AlSb (P3m1), Ge substituting for Al, 1 in 18 by HSE06+D3(BJ) → largest spin moment on one atom 0.116 μB
AgCrTe2 (R3m, rhombohedral) by PBE → largest spin moment on one atom 3.040 μB
InGa2AlO6 (R3, rhombohedral), Ti at the In position, 1 out of 4 by LDA → largest spin moment on one atom 0.749 μB
Li2ReCl6 (R-3, rhombohedral) by LDA → largest spin moment on one atom 2.194 μB
NiTiO2Br2 (Pmm2, orthorhombic), two-dimensional (2D) nanosheet, 2-layer by LDA+U → largest spin moment on one atom 1.610 μB
MnO (R-3m, rhombohedral) by vdW-DF → largest spin moment on one atom 4.359 μB [expt.: ordered moment = 4.7 μB (NaCl type, rhombohedrally distorted, for Mn)]
MnTe (P-3m1, trigonal) by HSE03 → largest spin moment on one atom 4.338 μB [expt.: MnTe (P63/mmc): ordered moment = 4.62 μB (single crystal, for Mn, 2 K, single-crystal neutron diffraction)]